## ordered In0.8Al0.2As (Cm, monoclinic)
HSE06 results
computed max. energy gap near EF: 0.803 eV
computed HOMO-LUMO gap: 0.803 eV

## Cu3Nb2O8 (copper niobium oxide) (P-1, triclinic), Ga at the Nb position, 1 in 4
GW (G0W0@r²SCAN) results
remark: not the ground state
computed max. energy gap near EF: 1.926 eV
computed HOMO-LUMO gap: 1.926 eV
measured: Cu3Nb2O8 (P-1): band gap 2.5 eV (film, 145 nm, 295 K, UV-vis absorption edge)

## LiCd2GaS4 (I-42m), neutral Li vacancy, 32-atom cell
r²SCANh results
computed max. energy gap near EF: 2.583 eV
computed HOMO-LUMO gap: 0.000 eV
net spin magnetisation per cell: 0.999 μB
maximum local spin moment: 0.135 μB

## Pb8S7Se (Cmmm), Sn substituting for Pb (site 4 of 4), 6.25% Sn
DD-RSH-CAM results
computed max. energy gap near EF: 0.441 eV
computed HOMO-LUMO gap: 0.441 eV

## AgAuS (silver gold sulfide) (P21/m, monoclinic), P at the S position, 1 in 12
HSE06+D3(BJ) results
computed max. energy gap near EF: 0.367 eV
computed HOMO-LUMO gap: 0.000 eV

## CsNaTiO3 (Cmcm), V substituting for Ti, 1 in 8
DD-RSH-CAM results
computed max. energy gap near EF: 7.189 eV
computed HOMO-LUMO gap: 7.189 eV
net spin magnetisation per cell: 1 μB
maximum local spin moment: 0.832 μB

## Ge1 Mg2 Se4 (I-42m, tetragonal), neutral Se-on-Ge antisite, 35-atom cell
r²SCAN results
computed max. energy gap near EF: 1.337 eV
computed HOMO-LUMO gap: 1.337 eV
measured: undoped Ge1 Mg2 Se4 (orthorhombic, Pnma): band gap 2.02 eV (single crystal)

## Ga7AlAs7Sb (R3m)
CAM-B3LYP results
computed max. energy gap near EF: 3.184 eV
computed HOMO-LUMO gap: 3.184 eV

## In6GaP7 (R3), Sb substituting for P (site 3 of 3), 1 in 14
PBEsol+D3(BJ) results
computed max. energy gap near EF: 0.507 eV
computed HOMO-LUMO gap: 0.507 eV

## ordered In0.5Al0.5As0.375Sb0.625 (Cm, monoclinic)
PBEsol results
computed max. energy gap near EF: 0.202 eV
computed HOMO-LUMO gap: 0.202 eV

## Li2HfBr6 (P-31m), neutral F interstitial, 27-atom cell
DD-PBE0 results
computed max. energy gap near EF: 2.524 eV
computed HOMO-LUMO gap: 2.385 eV
net spin magnetisation per cell: 1 μB
maximum local spin moment: 0.463 μB

## NaSc15C12 (sodium scandium carbide) (R3, rhombohedral)
r²SCAN results
computed max. energy gap near EF: 0.559 eV
computed HOMO-LUMO gap: 0.000 eV